Computed values

According to r²SCAN, MoP (P-6m2) has an elastic stiffness c33 of 514.0 GPa, an elastic stiffness c44 of 174.2 GPa, a Poisson's ratio (Voigt–Reuss–Hill average) of 0.239, a polycrystalline longitudinal elastic wave velocity v_l of 7.616 km s⁻¹, a speed of sound (shear waves, polycrystal) of 4.462 km s⁻¹ and a θ_D^el of 605.0 K. In experiments on it, the Debye temperature is 573 K (hexagonal WC-type, single crystal, calorimetric, specific heat). According to DD-PBE0, zinc aluminate spinel (Fd-3m, No. 227) (-0.75% uniaxial strain along [111]) has a computed band gap E_g of 7.35 eV.